Calculations on orthorhombic Mg4STeSe2 in Amm2 with SevenNet-l3i5 (machine-learned potential) yield a volume per atom of 28 Å3/atom.
With PET-OMAD-S+D3(BJ) (machine-learned potential), we obtain for rock-salt BaTe (at 0.5 GPa) a volume per atom of 39 Å3/atom. Experiment gives BaTe (Fm-3m) at ambient pressure a volume of 42.62 Å³/atom (diffraction).
With SevenNet-l3i5 (machine-learned potential), we obtain for tetragonal PtZrO4 in I41md a volume per atom of 12 Å3/atom.
Calculations on rhombohedral Al2Zn6Mg3Li in R3m with r²SCAN yield a volume per atom of 16 Å3/atom.
With PET-MAD-S 1.6 (machine-learned potential), we obtain for cubic MoYRa2O6 in Fm-3m a volume per atom of 15 Å3/atom.
With GGA-PBEsol, we obtain for tetragonal PtCuMo in I4mm a volume per atom of 14 Å3/atom.
With HSE, we obtain for wurtzite GaN in P63mc (-1.2% uniaxial strain along [11-20]) a volume per atom of 11 Å3/atom. Measurements on unstrained GaN (P63mc) find a volume of 11.52 Å³/atom (diffraction).
With r²SCAN, we obtain for cubic Cu2Sr in Fd-3m a volume per atom of 19 Å3/atom.
Calculations on rhombohedral CaLiCl3 in R3c with r²SCAN yield a volume per atom of 23 Å3/atom.
With TM, we obtain for B3 BeTe (+1.5% uniaxial strain along [001]) a volume per atom of 22 Å3/atom.
Calculations on monoclinic Pt2SnS2Te4 in C2/m with HSE06+D3(BJ) yield a volume per atom of 23 Å3/atom.
Calculations on Nb4Rh4Ga2BiSb in I-4 with B3LYP yield a volume per atom of 19 Å3/atom.
Calculations on TaPt8 in I4/mmm (+1.6% uniaxial strain along [100]) with EAM (force field) yield a volume per atom of 15 Å3/atom.
With rVV10, we obtain for tetragonal AlZr2Mg in P4/mmm a volume per atom of 21 Å3/atom.
With r²SCAN, we obtain for Mg2PN3 in Cmc21 (-1% biaxial strain in the (100) plane) a volume per atom of 11 Å3/atom. Experiment gives unstrained Mg2PN3 (Cmc21) a volume of 10.87 Å³/atom (diffraction).
With GGA-PBEsol, we obtain for FeB-type TiSi in Pnma (-1% biaxial strain in the (001) plane) a volume per atom of 14 Å3/atom.